Simulation summary

Nd3Co13B2 in P6/mmm
functional: r²SCAN
volume: 13.3 Å³/atom
experimental value: volume 13.35 Å³/atom (diffraction)

C21H30CuF6Sb in R3
functional: r²SCAN+rVV10
calculated least direct gap: 3.91 eV
calculated band gap with spin-orbit coupling: 3.90 eV

Na2HPO4·H2O in P-1
functional: HSE06
calculated band gap: 6.83 eV

LaNdH2I4 in P-6m2
functional: r²SCAN+rVV10
mean electron effective mass: 1.90 m_e

Ca3Au4Ga4 in Immm
functional: r²SCAN
states at the Fermi level per eV per atom of its element (Ca 3d): 0.37
states at the Fermi level per eV per atom of its element (Au 5d): 0.096
states at the Fermi level per eV per atom of its element (Ga 4s): 0.042
states at the Fermi level per eV per atom of its element (Ga 4p): 0.60

VF5 in P212121
functional: r²SCAN+rVV10
energy above hull: 0.0 meV/atom
cohesive energy: 4.51 eV/atom
density: 3.24 g/cm³

Ca6P2NS in P21/c
functional: r²SCAN
mean Bader charge (Ca): 1.38 e
mean Bader charge (P): -2.25 e
mean Bader charge (N): -2.10 e
mean Bader charge (S): -1.68 e

LiTlMoCl6 in C2
functional: r²SCAN+U+rVV10
electrons per atom (filled shells, Tl 6s): 1.9
band centre from the valence band top (filled shells, Tl 6s): -3.07 eV
electrons per atom (filled shells, Tl 6p): 0.7
electrons per atom (filled shells, Mo 4d): 4.4
electrons per atom (filled shells, Cl 3p): 5.4
band centre from the valence band top (filled shells, Cl 3p): -2.42 eV

BeAl2SiN4 in I-42m
functional: HSE06
calculated band gap: 4.69 eV

La2NiCuGe2 in P-6m2
functional: r²SCAN
remark: metallic, and in good metals electrons carry most of the heat
electronic thermal conductivity by Wiedemann Franz at 300 K: 20 W/(m K)
bulk over shear modulus: 2.18
longitudinal sound speed: 4.51 km/s
transverse sound speed: 2.41 km/s
mean sound speed: 2.69 km/s
Debye temperature: 287 K
minimum lattice thermal conductivity: 0.67 W/(m K)

LaAlBi2 in P6/mmm
functional: r²SCAN+rVV10
mean Bader basin volume (La): 24.3 Å³
mean Bader basin volume (Al): 18.9 Å³
mean Bader basin volume (Bi): 37.7 Å³

Ca4GaSn in C2/c
functional: r²SCAN
plasma frequency: 2.23 eV
rms Fermi velocity: 3.87 ×10⁵ m/s
resistivity times mean free path: 51.6 ×10⁻¹⁶ Ω m²
lowest plasma frequency: 0.97 eV
highest plasma frequency: 3.51 eV
resistivity times mean free path along best axis: 28.0 ×10⁻¹⁶ Ω m²

(NH4)2Mg(SO4)2·6H2O in P21/c
functional: r²SCAN+rVV10
formation energy: -1.19 eV/atom

MoZn5 in Cmmm
functional: r²SCAN
plasma frequency: 4.08 eV
rms Fermi velocity: 4.98 ×10⁵ m/s
resistivity times mean free path: 17.2 ×10⁻¹⁶ Ω m²
lowest plasma frequency: 3.46 eV
highest plasma frequency: 4.75 eV
resistivity times mean free path along best axis: 12.1 ×10⁻¹⁶ Ω m²

Y2Ge2O7 in P-1
functional: r²SCAN
volume: 12.8 Å³/atom
experimental value: Y2Ge2O7 (P41212): volume 13.02 Å³/atom (diffraction)

C24H30N2O6 in P1
functional: r²SCAN+rVV10 shifted to the HSE06 gap
refractive index at 589 nm (at 49° from a): 1.64
refractive index at 589 nm (nearly perpendicular to the ab plane): 1.76
refractive index at 589 nm (at 38° from b): 1.82

Tl3TiSb3S8 in R-3m
functional: r²SCAN+rVV10 shifted to the HSE06 gap
calculated onset above band gap: 0.50 eV
onset of direct absorption at 10 per μm: 1.25 eV
direct absorption at 589 nm: 18 per μm
efficiency of an ideal solar cell 0.5 μm thick by direct absorption: 15.5 %

ThAu2Ge2 in I4/mmm
functional: r²SCAN
formation energy: -0.47 eV/atom

Ba3Si2As4 in C2/c
functional: r²SCAN+rVV10
electron mass (along b): 0.28 m_e
electron mass (at 8° from a): 0.33 m_e
electron mass (at 8° from the normal to the ab plane): 2.1 m_e

Sr3PBr3 in I4132
functional: r²SCAN with spin–orbit coupling
valence spin splitting: 0.00 meV
conduction spin splitting: 0.00 meV

KPbVCl6 in P312
functional: r²SCAN+U+rVV10
field gradient Vzz (V): 7.30 ×10²¹ V/m²
field gradient's asymmetry (V): 0.00
quadrupole coupling size (V): 9.18 MHz
highest NQR line (V): 1.97 MHz
field gradient Vzz (Cl): -7.70 ×10²¹ V/m²
field gradient's asymmetry (Cl): 0.98

MnTiO4 in P2/c
functional: r²SCAN+U
distance to the next valence band of its spin: 0.01 eV

GaSiS3 in P-31m
functional: r²SCAN+rVV10 shifted to the HSE06 gap
calculated onset above band gap: 0.43 eV
onset of direct absorption at 10 per μm: 2.75 eV
direct absorption at 589 nm: 0.00 per μm
efficiency of an ideal solar cell 0.5 μm thick by direct absorption: 7.8 %

BaAgNpO5 in C2/c
functional: r²SCAN
distance to the next conduction band: 0.00 eV
hole mass: 4.0 m_e
hole density of states mass: 6.1 m_e
effective density of valence states at 300 K: 3.8e+20 per cm³
distance to the next valence band: 0.04 eV

Nb6MnGa in Pm-3
functional: r²SCAN
interband ε2 (0.5 eV): 119
interband ε2 (0.75 eV): 82
interband ε2 (1 eV): 76
interband ε2 (1.25 eV): 62
interband ε2 (1.5 eV): 46
interband ε2 (2 eV): 28

LaP2 in P21/c
functional: r²SCAN shifted to the HSE06 gap
refractive index at long wavelengths: 3.64
electronic permittivity: 13.3
refractive index at 589 nm: 4.22
birefringence at long wavelengths: 0.253
birefringence at 589 nm: 0.546
onset of direct absorption at 1 per μm: 1.42 eV

KLaGeSe4 in P21
functional: r²SCAN+rVV10
bulk over shear modulus: 1.73
longitudinal sound speed: 3.01 km/s
transverse sound speed: 1.72 km/s
mean sound speed: 1.91 km/s
Debye temperature: 184 K
minimum lattice thermal conductivity: 0.38 W/(m K)

YbCu4Ga8 in I4/mmm
functional: r²SCAN
remark: metallic, and in good metals electrons carry most of the heat
bulk over shear modulus: 2.47
longitudinal sound speed: 4.23 km/s
transverse sound speed: 2.17 km/s
mean sound speed: 2.43 km/s
Debye temperature: 292 K
minimum lattice thermal conductivity: 0.78 W/(m K)

SrHTe in R3m
functional: r²SCAN+rVV10
nearest neighbours (H–H): 0.77 Å
nearest neighbours (Sr–H): 2.69 Å
nearest neighbours (H–Te): 3.15 Å
nearest neighbours (Sr–Te): 3.32 Å

LaYMg14 in P-6m2
functional: r²SCAN
reflectance (450 nm): 73 %
reflectance (550 nm): 77 %
reflectance (633 nm): 78 %
reflectance (650 nm): 79 %

Co3Sn2Se2 in R-3m
functional: r²SCAN
magnetisation: 0.10 T
spin polarisation at Fermi level: 99 %

Sr2Ir2Al3 in C2/m, 193Ir Mössbauer spectrum
functional: r²SCAN
isomer shift against Ir metal (Ir): 0.94 mm/s